compound, symmetry, system, observed, functional, remark, result
Heusler SnCuRh2, Fm-3m, -, -, r2SCAN+rVV10, -, mean energy for a set of vacant lattice sites 1.28 eV
monoclinic hafnium dioxide, P21/c, start: r²SCAN, "smallest direct gap = 5.61 eV (monoclinic, powder, 300 K, diffuse reflectance)", G0W0 from r2SCAN, -, G0W0-corrected r2SCAN minimum direct band gap 6.28 eV; energy of the minimum direct gap above Eg in r²SCAN-based G₀W₀ 0.08 eV
Mg2HfIr3, Cmmm, -, -, DFT-r2SCAN, -, magnetic moment 0.00 μB per atom
MoSi2-type CuHf2, -, -, volume = 18.64 Å³/atom (diffraction), r2SCAN+rVV10, -, volume 18.3 Å³ per atom
orthorhombic Au15Ag20Mn, Pmm2, Mn as a dilute alloying solute, -, DFT-r2SCAN, with the Mn on Ag, solution energy E_sol of the solute -0.32 eV; enthalpy of solution of the dopant at saturation 0.35 eV; impurity relaxation volume Ω_rel -1.3 Å3; vacancy–solute binding energy Eb 0.05 eV
tetragonal CrSr2O4 (100) surface, I4/mmm, -, -, r2SCAN+U, -, valence band maximum below the vacuum level 3.31 eV
hexagonal InNi4Sb, P-6m2, -, -, DFT-r2SCAN, -, K0 162 GPa
trigonal CrNaTe2, P-3m1, -, "saturation moment per atom = 0.65 μB (single crystal, in a saturating field, 2 K, SQUID magnetometry)", DFT-r2SCAN, the magnetic order is undecided, magnetic moment 0.00 μB per atom
rhombohedral AlGa3O6, R-3, -, -, r2SCAN+rVV10, -, formation energy per atom -2.44 eV per atom
HgPo, Fm-3m, (100) surface, -, DFT-r2SCAN, -, workfunction 4.76 eV
tetragonal InNiHo2 (110) surface, P4/mmm, ISPIN = 1, -, DFT-r2SCAN, -, surface energy 1.06 J/m2
trigonal VZn35O36, P3m1, -, -, DFT-r2SCAN, -, volume 11.9 Å³ per atom
tetragonal GaNaTe2, I4/mcm, -, -, "the study of doping limits (r2SCAN+rVV10, against HSE06's band edges)", -, "E_CBM − E_pin for n-type doping -0.18 eV; lowest Fermi level attainable by p-type doping, referenced to the VBM -0.24 eV"
orthorhombic AlBiO3, Pcca, -, -, r2SCAN+rVV10, -, volume 13.2 Å³ per atom
tetragonal Co5Fe11, P4/mmm, neutral iron vacancy (VFe), -, DFT-r2SCAN, -, M_tot(with vacancy) − M_tot(pristine) -1.82 μ_B
SrAl2Te4, P4/nbm, -, -, DFT-HSE06, -, calculated Eg^dir 2.20 eV; calculated SOC-corrected band gap 1.97 eV
rhombohedral SnSbTe3, R-3, -, -, r2SCAN+rVV10, -, formation energy per atom -0.13 eV per atom
FeCo2, P4/mmm, (110) surface, -, DFT-r2SCAN, -, "Ead (intact N2, r2SCAN) -0.36 eV"
monoclinic Sn5Zn2Cd3Cu10S20 (31-2) surface, C2, -, -, DFT-r2SCAN, may be polar, surface energy 0.51 J/m2
rhombohedral Ir2NiSc4, R-3m, -, -, DFT-r2SCAN, -, magnetic moment 0.00 μB per atom
tetragonal Y5GeS4, I4/m, -, -, r2SCAN+rVV10, -, formation energy per atom -2.12 eV per atom
orthorhombic Cu2Ti, Cmcm, compare: mixture, -, PBEsol against the same mixture relaxed again, -, E(compound) − E(competing-phase mixture) in PBEsol 0.0 meV/atom
Cu2SiTe3, Imm2, elements: metals, -, r2SCAN+rVV10, -, E_form of the lowest-energy stoichiometric antisite pair 1.17 eV
La2SnTe, I41/amd, (001) surface, -, DFT-r2SCAN, "on (001), next to La and Sn", dissociative adsorption barrier of gas-phase H2 (r2SCAN) 0.67 eV; r2SCAN activation energy for dissociation of adsorbed H2 0.83 eV; r2SCAN transition-state energy for H2 dissociation 0.67 eV; r2SCAN dissociative adsorption energy of H2 (adjacent fragments) 0.66 eV
cubic Al3GaSb4, P-43m, -, -, "derived from HSE06, and from the study of doping limits (r2SCAN+rVV10, against HSE06's band edges)", -, Fermi energy range ΔEF between the two doping limits 2.07 eV
monoclinic KAsSe2, Cc, "neutral selenium vacancy (VSe), Se-rich conditions", -, DFT-r2SCAN, -, formation enthalpy 1.04 eV
tetragonal ZnCuAgGeS4, I-4, -, -, DFT-HSE06, -, formation energy per atom -0.51 eV per atom
Ba2Zr3VF20, P1, -, -, DFT-HSE06, -, calculated energy band gap 3.57 eV
ScNiSi, Pnma, -, volume = 14.81 Å³/atom (diffraction), r2SCAN+rVV10, -, volume 14.6 Å³ per atom
ZrMoN2, Pnma, -, -, DFT-r2SCAN, -, K0 291 GPa
orthorhombic PdNiTe, Pnma, -, -, DFT-r2SCAN, -, modulus of elasticity in shear 41 GPa; Young's modulus (Y) 112 GPa
triclinic In2SiS3, P-1, -, -, an optimally tuned hybrid with spin-orbit coupling, -, calculated energy band gap 2.10 eV